Computed values

Be4CuSc [F-43m] | r²SCAN | volume: 11.0 A^3/atom
Ba3BO3P [P63/mmc] | r²SCAN | volume: 22.4 A^3/atom; vs measured: volume 22.13 Å³/atom (diffraction)
ScCuCl4 [Pc] | r2SCAN+D4 | volume: 23.2 A^3/atom
tetragonal CuBa2Tl2O6 | r²SCAN | volume: 16.0 A^3/atom; vs measured: CuBa2Tl2O6 (Cmce): volume 15.87 Å³/atom (diffraction)
YThSb2 [R-3m] | r²SCAN | volume: 31.1 A^3/atom
InKCl3 [P312] | r²SCAN | volume: 36.0 A^3/atom
SnYLi2 [F-43m] | r²SCAN | volume: 22.4 A^3/atom
La2RhN3 [Immm] | PBE | volume: 15.6 A^3/atom
Cd2PdMg6 [P-62m] | r²SCAN | volume: 20.3 A^3/atom
PtNa2H2 [I4/mmm] | r²SCAN | volume: 14.2 A^3/atom
Cu3BaK2As3 [R-3c] | r2SCAN+rVV10 | volume: 24.2 A^3/atom
NbCuCl6 [Cm] | r2SCAN+D4 | volume: 24.4 A^3/atom